Computed values

Mg2Pd3Ga2 (space group C2/m) / DFT (r2SCAN) / palladium 4d occupation number per atom: 9.4 / E_F-referenced center of mass of the occupied Pd 4d partial DOS: -3.31 eV / gallium 4s occupation number per atom: 1.3 / E_F-referenced center of mass of the occupied Ga 4s partial DOS: -6.87 eV / gallium 4p occupation number per atom: 2.6 / E_F-referenced center of mass of the occupied Ga 4p partial DOS: -3.48 eV
AlRu₃Y₂ (space group R3̄m, rhombohedral) / DFT (r2SCAN) / site-resolved magnetic moment (Y): -0.13 μB / site-resolved magnetic moment (Ru): 0.84 μB
GaZn₂Rh₃ (space group P3̄m1, trigonal) / DFT (r2SCAN) / plasma energy: 6.14 eV / Fermi-surface rms average of v_F: 7.65 ×10⁵ m/s / ρ·λ: 10.4 ×10⁻¹⁶ Ω m² / ħω_p,min: 5.73 eV / maximum Drude plasma frequency: 6.33 eV / resistivity–mean free path product along the best axis: 9.83 ×10⁻¹⁶ Ω m²
C20H14MnO10 (space group P-1) / r2SCAN+rVV10 / density of states effective mass for electrons: 5.7 m_e / effective conduction band density of states (300 K): 3.4e+20 cm^-3 / energy separation to the next conduction band of the same spin: 0.30 eV / energy offset to the CBM of the other spin channel: 0.03 eV / m_h: 14 m_e / hole DOS effective mass: 8.1 m_e
TlN₂H₆Cl (space group C2/c, monoclinic) / r2SCAN+SOC / r2SCAN E_g w/ SOC: 3.70 eV
UNa₂O₂Cl₄ (space group C2/m, monoclinic) / r2SCAN+rVV10 / E_form: -2.37 eV/atom
Fe3(P2O7)2 (space group P1) / r2SCAN+U / iron 3d occupation number per atom: 5.8 / band center ε_3d − E_VBM of occupied Fe states: -6.08 eV / phosphorus 3p occupation number per atom: 1.0 / band center ε_3p − E_VBM of occupied P states: -6.94 eV / oxygen 2p occupation number per atom: 5.0 / band center ε_2p − E_VBM of occupied O states: -4.66 eV
Sn₂PtIrLa (space group P4/nmm, tetragonal) / hybrid DFT (HSE06) / computed E_g: 0.00 eV
NbZr₂Te₄ (space group C2/m, monoclinic) / r2SCAN+rVV10 / orbital-resolved DOS at E_F for Zr 4d (eV⁻¹ per Zr atom): 0.83 / orbital-resolved DOS at E_F for Nb 4d (eV⁻¹ per Nb atom): 0.42 / orbital-resolved DOS at E_F for Te 5s (eV⁻¹ per Te atom): 0.004 / orbital-resolved DOS at E_F for Te 5p (eV⁻¹ per Te atom): 0.11
La4GaPS2 (space group P2/m) / r2SCAN+rVV10 / gallium electric field gradient (V_zz): 7.47 ×10²¹ V/m² / gallium electric field gradient (EFG) asymmetry parameter: 0.17 / magnitude of e²qQ/h at the Ga site: 30.9 MHz / highest zero-field quadrupole resonance frequency of the Ga nuclei: 15.5 MHz / phosphorus electric field gradient (V_zz): 0.76 ×10²¹ V/m² / phosphorus electric field gradient (EFG) asymmetry parameter: 0.18
Hg₂Ag₂CsF₇ (space group I4/mmm, tetragonal) / DFT (r2SCAN) / cesium 5p occupation number per atom: 6.0 / E_F-referenced center of mass of the occupied Cs 5p partial DOS: -7.14 eV / silver 4d occupation number per atom: 9.9 / E_F-referenced center of mass of the occupied Ag 4d partial DOS: -1.41 eV / mercury 5d occupation number per atom: 9.9 / E_F-referenced center of mass of the occupied Hg 5d partial DOS: -5.51 eV
Y₂Te₂Se (space group Ibam, orthorhombic) / hybrid DFT (HSE06) / computed minimum vertical gap between the valence and conduction bands: 0.77 eV / computed band gap including spin-orbit coupling: 0.31 eV / computed smallest same-k valence-to-conduction gap with SOC: 0.76 eV
Ni7Ga (space group Fm-3m) / DFT (r2SCAN) / saturation magnetic polarisation J_s: 0.54 T / P(E_F): -65 %
C11H14ClNO3S (space group P-1) / r2SCAN+rVV10 shifted to the HSE06 gap / photon energy hν at the 1 per micron onset of direct absorption: 5.03 eV / computed offset of the absorption onset above the band gap: 0.10 eV / photon energy hν at the 10 per micron onset of direct absorption: 5.21 eV / direct absorption coefficient at 589 nm: 0.00 per μm / ideal solar conversion efficiency of a 0.5 micron thick PV cell without phonon-assisted absorption: 0.0 %
NiCu5Au6 (space group Immm) / DFT (r2SCAN) / unscreened Drude ħω_p: 6.99 eV / minimum unscreened plasma energy over polarizations: 6.80 eV / plasmonic quality factor −ε_1/ε_2 at 633 nm: 1.0 / absorptance averaged over the solar spectrum in the opaque limit: 26 % / daylight transmittance of a 10 nm film: 35 % / spectral width of the indefinite-permittivity range: 0.00 eV
VF4 (space group P21/c) / r2SCAN+U+rVV10 / vanadium 3d occupation number per atom: 2.7 / band center ε_3d − E_VBM of occupied V states: -3.63 eV / fluorine 2p occupation number per atom: 5.5 / band center ε_2p − E_VBM of occupied F states: -3.76 eV
InPd₁₂Cr₃ (space group P4/mmm, tetragonal) / DFT (r2SCAN) / chromium 3d occupation number per atom: 4.8 / E_F-referenced center of mass of the occupied Cr 3d partial DOS: -1.83 eV / palladium 4d occupation number per atom: 9.3 / E_F-referenced center of mass of the occupied Pd 4d partial DOS: -2.75 eV / indium 5s occupation number per atom: 1.1 / E_F-referenced center of mass of the occupied In 5s partial DOS: -6.02 eV
Ga₃Ru₄Ge (space group Pmmm, orthorhombic) / DFT (r2SCAN) / real part of the relative permittivity at 633 nm: 4.3 / imaginary relative permittivity (2nk) at 633 nm: 6.3
GaPd₇Ca₂P₃ (space group I4̄m2, tetragonal) / DFT (r2SCAN) / K_0: 129 GPa
CdCoPuO6 (space group P-31c) / r2SCAN+U / mean Bader charge on cadmium atoms: 1.46 e / mean Bader charge on cobalt atoms: 1.52 e / mean Bader charge on plutonium atoms: 2.74 e / mean Bader charge on oxygen atoms: -0.95 e
Pd₂Mg₃La₂ (space group C2/m, monoclinic) / DFT (r2SCAN) / mean Bader charge on lanthanum atoms: 1.16 e / mean Bader charge on magnesium atoms: 1.01 e / mean Bader charge on palladium atoms: -2.68 e
SnCoZr (space group F4̄3m, cubic) / DFT (r2SCAN) / mean Bader charge on zirconium atoms: 1.47 e / mean Bader charge on cobalt atoms: -1.00 e / mean Bader charge on tin atoms: -0.47 e
AuYb (space group Pnma, orthorhombic) / DFT (r2SCAN) / V/N: 24.0 Å3/atom [experiment: AuYb (Pm-3m): volume = 23.02 Å³/atom (diffraction)]
Sr3Ca3As4P2 (space group P-62m) / r2SCAN+rVV10 shifted to the HSE06 gap / computed offset of the absorption onset above the band gap: 1.22 eV / photon energy hν at the 10 per micron onset of direct absorption: 2.47 eV / direct absorption coefficient at 589 nm: 2.2 per μm / ideal solar conversion efficiency of a 0.5 micron thick PV cell without phonon-assisted absorption: 6.7 %
Ga₅Mn₆ (space group P6₃/mmc, hexagonal) / DFT (r2SCAN) / orbital-resolved DOS at E_F for Mn 3d (eV⁻¹ per Mn atom): 0.59 / orbital-resolved DOS at E_F for Ga 4s (eV⁻¹ per Ga atom): 0.039 / orbital-resolved DOS at E_F for Ga 4p (eV⁻¹ per Ga atom): 0.24
Bi₅Sb₂O₁₂ (space group C2/m, monoclinic) / DFT (r2SCAN) / orbital-resolved DOS at E_F for Bi 6s (eV⁻¹ per Bi atom): 0.003 / orbital-resolved DOS at E_F for Bi 6p (eV⁻¹ per Bi atom): 0.10 / orbital-resolved DOS at E_F for Sb 5s (eV⁻¹ per Sb atom): 0.16 / orbital-resolved DOS at E_F for Sb 5p (eV⁻¹ per Sb atom): 0.009 / orbital-resolved DOS at E_F for O 2p (eV⁻¹ per O atom): 0.039
MnCdRbCl₅ (space group C2/c, monoclinic) / r2SCAN+U+rVV10 / mean Bader charge on rubidium atoms: 0.88 e / mean Bader charge on cadmium atoms: 1.24 e / mean Bader charge on manganese atoms: 1.42 e / mean Bader charge on chlorine atoms: -0.71 e
K3Tl(IO3)6 (space group P-1) / DFT (r2SCAN) / E above hull: 0.0 meV/atom / cohesive energy (E_coh): 3.00 eV/atom / density ρ: 4.77 g cm⁻³ / ΔH_f (incl. SOC): -0.718 eV/atom
PuPa₂Rb₃O₉ (space group P3̄m1, trigonal) / DFT (r2SCAN) / distance between the nearest plutonium and oxygen atoms: 2.15 Å / distance between the nearest protactinium and oxygen atoms: 2.19 Å / distance between the nearest rubidium and oxygen atoms: 3.06 Å
Zn₄PtCa (space group F4̄3m, cubic) / DFT (r2SCAN) / calcium electric field gradient (V_zz): 0.00 ×10²¹ V/m² / platinum electric field gradient (V_zz): 0.00 ×10²¹ V/m² / zinc electric field gradient (V_zz): -2.21 ×10²¹ V/m² / zinc electric field gradient (EFG) asymmetry parameter: 0.00 / magnitude of e²qQ/h at the Zn site: 6.51 MHz / highest zero-field quadrupole resonance frequency of the Zn nuclei: 1.95 MHz
InPd₃La₂Si₄ (space group P4̄m2, tetragonal) / DFT (r2SCAN) / mean imaginary dielectric constant ε₂ due to interband transitions at wavelengths of 800 to 2500 nm: 23
In₄RhNiBa₂ (space group Amm2, orthorhombic) / DFT (r2SCAN) / orbital-resolved DOS at E_F for Ba 5d (eV⁻¹ per Ba atom): 0.39 / orbital-resolved DOS at E_F for Ni 3d (eV⁻¹ per Ni atom): 0.47 / orbital-resolved DOS at E_F for Rh 4d (eV⁻¹ per Rh atom): 0.53 / orbital-resolved DOS at E_F for In 5s (eV⁻¹ per In atom): 0.051 / orbital-resolved DOS at E_F for In 5p (eV⁻¹ per In atom): 0.43